Computed values

[HSE06] Hg2SSe (#186): computed electronic band gap = 0.00 eV
[PBEsol] CoB (cobalt monoboride) (#62), (010) surface, 6.1-Å-thick slab: mean nearest-neighbour (NN) spacing = 1.922 Å, z_max − z_min of the slab's atomic positions = 4.486 Å, separation of the closest pair of atoms = 1.799 Å
[r2SCAN] BiCrS2Br2 (#25): electronic DOS in a window of about ±0.2 eV centered on the Fermi energy = 0.171 states/eV per atom, spin polarization near the Fermi level = 99.40 %, highest spin magnetic moment among all atomic sites = 3.128 Bohr magnetons
[PBEsol] MgSnZn6O8 (#8): V/N = 12.5 Å³/atom
[PET-OMat-S (machine-learned potential)] Ni2In3 (P-3m1): V/N = 18.2 Å³/atom; vs experiment: volume = 17.65 Å³/atom (diffraction)
[PBEsol] Ge2SSe (#26), nanosheet, 1 layer thick: electron affinity (EA) = 3.46 eV
[PET-OMat-S (machine-learned potential)] V2W3 (C2/m): V/N = 15.1 Å³/atom
[LDA] chalcopyrite zinc tin antimonide (110), 8.8-Å-thick slab: work function = 4.66 eV
[PW91] ScGaAl2O6 (R3): electron band mass = 0.49 m0
[PBE] Si2CGe (P-4m2), neutral C-on-Ge antisite, 32-atom cell, from the pure elements: formation energy = -0.62 eV
[r2SCAN] Sc4InN5 (#166), neutral vacancy on the nitrogen sublattice (site 2 of 3), calculated in a cell of 30 atoms: average outward displacement of the defect's nearest neighbors = 0.048 Å, maximum host-atom displacement = 0.117 Å
[PBEsol] Sn2GeSeTe2 (11-20) (#156), 4.3-Å-thick slab: ionization potential (IP) = 4.78 eV
[PBE] HfTiSiGeO8 (#119): mean electronic dielectric constant ε_∞ = 5.097, n_avg (long-wavelength limit, mean over directions) = 2.258, refractive index difference n_e − n_o = 0.064
[PBEsol] Sn2GeSi (#160): electronic DOS in a window of about ±0.2 eV centered on the Fermi energy = 0.188 states/eV per atom, avg. Fermi velocity v_F = 4.949 10⁵ m/s
[PBEsol] LuGaO3 (#12): wavenumber of the lowest-lying optical phonon at the Brillouin zone centre (negative if imaginary) = 42.53 1/cm
[MACE-MPA-0 (machine-learned potential)] Na10In2Se7S (#6): V/N = 26.8 Å³/atom